zinc dioxide (ZnO2) (Pa-3, cubic)
functional: DFT-HSE06
theoretical band gap: 4.39 eV
measured: ZnO2 (Pa-3): band gap 4.5 eV (nanostructure, optical measurement)

Hf3Pt2S7Se3 (P3m1, trigonal)
functional: r2SCAN+D3(BJ)
hole conductivity effective mass (directional harmonic mean): 0.271 mₑ

MgZrRuRh (F-43m)
functional: DFT-r2SCAN
cell volume per atom: 16.0 Å³/atom

Y4Ni2ZnGa (R-3m, rhombohedral)
functional: DFT-PBEsol
cell volume per atom: 20.3 Å³/atom